| compound | space group | case | lab value | method | result |
|---|---|---|---|---|---|
| silver (Ag) | Im-3m | - | Ag (Fm-3m): volume = 17.06 Å³/atom (diffraction) | r2SCAN meta-GGA | average volume per atom 17.4 Å3/atom |
| Sr2Si3O8 | P21/c | - | - | HSE06 hybrid DFT | theoretical smallest valence-to-conduction band separation at the same k-point 6.13 eV; theoretical band gap in the presence of spin-orbit coupling 6.13 eV; D_calc 3.34 g/cm3; energy above the convex hull of competing phases 41 meV atom⁻¹ |
| BaIr2S4 | P21/m | - | - | evGW0 from r²SCAN | lowest direct quasiparticle bandgap at the evGW₀ level 2.18 eV |
| YCaO2 | P4/nmm | - | - | r2SCAN meta-GGA | modulus of rigidity (G) 93 GPa; Young's modulus 229 GPa |
| monocalcium aluminate (CaAl2O4) | Fd-3m | - | CaAl2O4 (P21/c): volume = 12.73 Å³/atom (diffraction) | r2SCAN meta-GGA | average volume per atom 10.8 Å3/atom |
| Ge2P2Se6 | R-3 | - | - | HSE06+D3 | average volume per atom 23.7 Å3/atom |
| Lu12Zr10GeSiO42 | Cm | (010) surface | - | r2SCAN meta-GGA | surface energy per unit area 1.37 J/m2 |
| MgPt2O5HF | P63/m | - | - | a learned potential, on slabs that it relaxed and DFT didn't | mean surface energy γ of the equilibrium morphology (slabs relaxed by ML force field, not by DFT) 0.67 J/m2; percentage area of the dominant form in the equilibrium habit, from slabs optimised with a machine-learned interatomic potential and not DFT 75 %; flatness of the Wulff polyhedron based on surface slabs relaxed only with a machine-learned force field 1; equilibrium morphology elongation (slabs optimised with an ML potential, not with DFT) 2.42; Wulff particle sphericity Ψ (surface slabs relaxed by a machine-learning force field, not DFT) 0.84 |